Calculations on GaAl₃N₄ in P4̄m2, no. 115 with evGW0@PBEsol yield a calculated minimum direct band gap of 4.732 eV. In experiments on Al0.75Ga0.25N (alloy, wurtzite, P63mc), the band gap is 5.25 eV (film, 300 K, deep-UV photoluminescence).

Calculations on MgLaScIn in F4̄3m, no. 216 with rev-vdW-DF2 yield an average volume per atom of 26.7 Å^3/atom.

With r2SCAN meta-GGA, we obtain for CaPt₃B in P4mm, no. 99 (cell parameters taken from LaPt₃B) a basal-plane ρe-ph at 300 K of 18.29 micro-ohm cm, a phonon-limited electrical resistivity ρc at 300 K of 17.54 micro-ohm cm, a λe-ph of 0.370 and a mean free path of electrons at 300 K of 9.210 nm.

Calculations on GaAl₃BSb₅ in R3m, no. 160 with DFT (PBEsol) yield an enthalpy of formation of 0.09 eV atom⁻¹.

With HISS+SOC, we obtain for LaCO₃F in P6̄2m, no. 189 (+2.4% shear, axes [0001] and [112̄0]) a calculated minimum direct band gap of 8.136 eV.

Calculations on TiNbMoCu in F-43m (-1% biaxial strain in the (001) plane) with HSE06 hybrid DFT yield a lowest q = 0 optical phonon frequency ν_opt (minus sign if imaginary) of 172.1 cm-1.

With CAM-B3LYP, we obtain for PbYAgS₂Se in Cmcm, no. 63 an average volume per atom of 25.0 Å^3/atom.

With DFT (PBEsol), we obtain for La₂Hf₂O₅Se₂ in I4/mmm, no. 139 a hole effective mass mh* harmonically averaged over directions of 0.530 m₀, a polycrystalline shear modulus in the Voigt-Reuss-Hill approximation of 53.82 GPa, a Hill-averaged Young's modulus of 140.5 GPa, a stiffness matrix element C11 of 226.5 GPa and a stiffness matrix element C12 of 73.79 GPa.

With RPA@r²SCAN, we obtain for ZrPtIn in P6̄2m, no. 189 (remark: doubtful: it includes the strain energy of another functional's geometry) an enthalpy of formation of -0.88 eV atom⁻¹.

With mBEEF, we obtain for V₃Ru in Cmcm, no. 63 an enthalpy of formation of -0.37 eV atom⁻¹.

With HSE06 hybrid DFT, we obtain for YAlO3 in Imma (-2% uniaxial strain along [100]) a calculated energy gap of 6.00 eV.

With PET-MAD-S 1.6 (machine-learned potential), we obtain for Li₃Sc₃Ag₃Al₂Ga in Imm2, no. 44 (biaxially strained by +1% in the (001) plane, cell otherwise fixed) a lowest q = 0 optical phonon frequency ν_opt (minus sign if imaginary) of 52.56 cm-1.